Calculated properties

rock-salt HfN (Fm-3m, no. 225) by PET-OMat-S (machine-learned potential) => volume 11.6 Å^3/atom [lab value: volume = 11.53 Å³/atom (diffraction)]
HfCo2Ge (P4/mmm, no. 123) by LDA => E_f -0.38 eV atom⁻¹
WSe2, sheet, bilayer, parallel stacking, Se over W by PBE (remark: doubtful) => conduction band minimum below the vacuum level 3.59 eV
Sc2TaNbO8 (P2), 1 + 1 superlattice by MACE-MPA-0 (machine-learned potential) => K_0 162 GPa
FeCoPt3PdNi2 (Pmm2, no. 25), 1:1 superlattice by PBEsol => net spin moment 1.02 μB/atom
chalcopyrite AgAlSe2 by HSE06 => computed energy gap 2.26 eV [lab value: band gap = 2.55 eV]
MoTe2, sheet, bilayer, 180° twist, Te on top of Mo by r²SCAN+rVV10 (remark: doubtful: two programs disagree under rev-vdW-DF2) => interlayer binding energy E_b of the two sheets 0.345 J/m²
SnSiO4 (F-43m, no. 216) by rigid-ion Morse (force field) => Hill-averaged shear modulus G_H 23.36 GPa, Young's modulus (Voigt–Reuss–Hill average) 64.89 GPa, elastic tensor component C11 113.3 GPa, elastic tensor component C12 89.58 GPa, elastic tensor component C44 36.68 GPa, highest Gamma-point phonon wavenumber of the calculated cell 1030 cm^-1